{"formula": "monoclinic N2 O1 Si1 Ti1", "sg": "Cc", "xc": "hybrid DFT (HSE06)", "theoretical smallest direct gap [eV]": 3.812}
{"formula": "monoclinic cobalt diarsenide", "xc": "DFT (PBEsol)", "lattice constant a [Å]": 5.859, "lattice constant b [Å]": 5.815, "lattice constant c [Å]": 5.918, "density [g/cm³]": 7.658, "mean distance to the nearest neighbour [Å]": 2.314, "β of the conventional cell [°]": 116.1, "experiment": "a = 5.911, b = 5.868, c = 5.959 Å (powder, on the paper's own axes), density 7.479 g/cm³ (monoclinic, 300 K)"}
{"formula": "tetragonal As2 In4 P1 Sb1", "sg": "P-42m", "xc": "DFT-LDA", "remark": "doubtful", "elastic Debye temperature [K]": 225.2}
{"formula": "orthorhombic C3 Mo1 Nb1 W1(010) surface", "sg": "Amm2", "case": "7.4 Å film", "xc": "DFT (PBE)", "work function [eV]": 4.20}
{"formula": "aluminum arsenide", "case": "(001)-oriented slab, about 8 Å thick, with Sb for the outermost Al", "xc": "DFT (PBE)", "work function [eV]": 4.44}
{"formula": "monoclinic Al2 Cu1(001) surface", "sg": "C2/m", "case": "13.5 Å film", "xc": "r2SCAN+rVV10", "work function [eV]": 4.19}
{"formula": "trigonal Al2 As2 Ga1 P1(11-20) surface", "sg": "P3m1", "case": "5.9 Å film", "xc": "HSE06@PBE", "theoretical band gap [eV]": 1.09}
{"formula": "WMoN2", "sg": "P63/mmc", "case": "Sn substituting for Mo, 12.5% Sn", "xc": "rev-vdW-DF2", "density of states within about 0.4 eV of the Fermi level [states/eV per atom]": 0.424}
{"formula": "tetragonal Al1 As1 Ge1 Se1", "sg": "P4/mmm", "xc": "PET-OMAD-S (machine-learned potential)", "formation energy [eV/atom]": -0.25}
{"formula": "tetragonal Al9 Nb3 Ti4", "sg": "P4/mmm", "case": "neutral Al-on-Ti antisite (site 2 of 3), 32-atom cell, from the pure elements", "xc": "DFT (r2SCAN)", "formation energy [eV]": 0.09}
{"formula": "monoclinic Pt3 Si4 Ti1", "sg": "Pm", "case": "Ge substituting for Si (site 1 of 4), 1 in 16", "xc": "SevenNet-l3i5 (machine-learned potential)", "substitution energy [eV]": 0.23}
{"formula": "monoclinic Hf1 S10 Sn4", "sg": "C2/m", "case": "ultrathin sheet, 2 layers", "xc": "DFT-LDA", "remark": "doubtful: the k-mesh, or the interpolation on it, may be too coarse", "electron effective mass [m_e]": 0.79}